Calculated properties

[DFT (PBEsol)] tetragonal CsKTe (space group #131): Debye temperature derived from elastic moduli = 103.3 K
[r2SCAN meta-GGA] trigonal Mg2SrS3 (space group #164): Debye temperature derived from elastic moduli = 443.2 K
[rVV10] rhombohedral Sr2CuZn (space group #160): Debye temperature derived from elastic moduli = 164.2 K
[DFT (PBEsol)] monoclinic ordered CaHf0.5Zr0.5P2 (space group #10): Debye temperature derived from elastic moduli = 415.7 K
[N12] tetragonal IrPd (space group #123): Debye temperature derived from elastic moduli = 359.3 K
[DFT-LDA] trigonal ordered In0.5Al1.5NAs (space group #156): Debye temperature derived from elastic moduli = 391.0 K
[DFT (PBEsol)] tetragonal CaInGaTe4 (space group #82): Debye temperature derived from elastic moduli = 146.3 K
[DFT-LDA] orthorhombic BaMoO4 (space group #63): Debye temperature derived from elastic moduli = 227.7 K; vs observed: BaMoO4 (I41/a): Debye temperature = 295 K (calorimetric, relaxation calorimetry at very low temperatures)